Calculations on In2Ti2O7 in C2/m with HSE06 yield a unit cell dimension a of 6.471 angstrom, a unit cell dimension b of 9.079 angstrom, a unit-cell edge length c of 5.204 angstrom, a D_calc of 4.834 g cm⁻³, a nearest-neighbor distance averaged over all atoms of 1.877 angstrom and a ∠(a, c) of the conventional cell of 100.7 °.

Calculations on Sc5P4S in I4/mmm with HLE17 yield a DOS near EF (about ±0.2 eV) of 0.228 states/eV per atom.

With r2SCAN+D3(BJ), we obtain for C5H5Cl3Ti in P21/m a unit cell dimension a of 6.515 angstrom, a unit cell dimension b of 10.38 angstrom, a unit-cell edge length c of 6.544 angstrom, a D_calc of 1.849 g cm⁻³, a nearest-neighbor distance averaged over all atoms of 1.409 angstrom and a ∠(a, c) of the conventional cell of 117.1 °. Measurements on it find a = 6.589, b = 10.395, c = 6.69 Å (296 K, X-ray diffraction, on the paper's own axes).

With r2SCAN, we obtain for the yttrium gallium aluminum nitride YGaAl2N4 in C2/m, no. 12 a me* of 0.48 m_e.

With PBEsol, we obtain for C4H12I4N2 in P-1 (at 8 GPa) a theoretical VBM–CBM gap of 1.37 eV.

Calculations on C16H4F10N4 in P-1, no. 2 with MACE-MPA-0+D3(BJ) (machine-learned potential) yield a mean atomic volume of 10.7 Å³ per atom. As measured, C16H4F10N4 (P-1) has a volume of 10.82 Å³/atom (100 K, diffraction).

With CHGNet 0.3.0 (machine-learned potential), we obtain for the scandium gallium antimonide Sc2GaSb in Cmcm, no. 63 (-3.6% axial strain along [001] at fixed cross-section) a strain energy of 7.500 meV/atom and a σ (uniaxial, tension positive) of -3.088 GPa.

With PBEsol, we obtain for Sc3Ag3CrSe8 in R-3m a mean atomic volume of 21.7 Å³ per atom.

Calculations on the Ba-Li-Y compound BaLi4Y4 in I4/mmm, no. 139 with HSE06 yield a theoretical VBM–CBM gap of 0.00 eV.

Calculations on Pd7Cd in Fm-3m (-1.2% biaxial strain in the (110) plane) with LDA yield a theoretical VBM–CBM gap of 0.00 eV.

With MACE-MPA-0 (machine-learned potential), we obtain for Cd2MnPN4 in Fmm2, no. 42 a formation enthalpy of -0.05 eV atom⁻¹.

Calculations on SrCuCd2F8 in Cmmm with r2SCAN yield a theoretical VBM–CBM gap of 1.00 eV.

With HSE06, we obtain for Sb2Ga3As5 in Imm2, no. 44 a D_calc of 4.921 g cm⁻³, a nearest-neighbor distance averaged over all atoms of 2.486 angstrom, a unit cell dimension a of 3.953 angstrom, a unit cell dimension b of 25.38 angstrom, a unit-cell edge length c of 5.565 angstrom and a mean distance between the antimony site and the 4 closest atoms of 2.979 angstrom.

With PBEsol+DMFT, we obtain for the Co-Ag-Pd compound Co2AgPd in P21/m, no. 11 a largest screened d-shell local moment in the paramagnetic phase of 1.380 Bohr magnetons, a maximum equal-time d-shell moment of 1.795 Bohr magnetons and a quasi-particle mass in units of the bare band mass of 3.492.

Calculations on Zn6Hg2S6TeSe in Imm2 with PBEsol yield a mean atomic volume of 22.1 Å³ per atom.

Calculations on zinc-blende ZnS in F-43m with HSE06 yield a formation enthalpy of -0.97 eV atom⁻¹. When it is measured, the formation enthalpy is -206 kJ/mol (zincblende, 298.15 K).

Calculations on the silver aluminum sulfide AgAlS2 in P42/m, no. 84 with r2SCAN+D3(BJ) yield a me* of 1.91 m_e.

With PBEsol, we obtain for the magnesium scandium oxide Mg3Sc2O6 in R3m, no. 160 a theoretical smallest direct gap of 2.888 eV.

Calculations on Bi7PS12 in Pm, no. 6 with HSE06+D3 yield a theoretical smallest direct gap of 1.417 eV.

Calculations on Ga3Al2P4As in R3m (on the lattice of In3Al2P4As) with r2SCAN yield a me* of 0.08 m_e.

Calculations on GaSiGe2C3N in Pm, no. 6 with HISS+SOC yield a me* of 0.36 m_e.

With r2SCAN+D3(BJ), we obtain for 1T-MoS2 (at 1 GPa) a unit cell dimension a of 3.207 angstrom, a unit-cell edge length c of 5.820 angstrom, a D_calc of 5.126 g cm⁻³, a nearest-neighbor distance averaged over all atoms of 2.411 angstrom, a shortest center-to-vertex distance in the Mo coordination polyhedron of 2.411 angstrom and a maximum first-shell bond length around molybdenum of 2.411 angstrom. Experiment gives MoS2 (P-3m1) at ambient pressure a = 3.19, c = 5.945 Å (single crystal, 293 K, single-crystal X-ray diffraction). Experiment gives MoS2 (molybdenite, P63/mmc) at ambient pressure a density of 4.999 g/cm³.

With SevenNet-0 (machine-learned potential), we obtain for the Ti-Co-Ag compound Ti5Co4Ag in P4/mmm, no. 123 a mean atomic volume of 14.1 Å³ per atom.

Calculations on the Mn-Fe-Pd-Ni compound MnFe2Pd2Ni7 in Pmm2, no. 25 (ε_biax = +3% in the (001) plane) with rMS-RPBEl yield a total magnetic moment per atom of 1.29 μB per atom.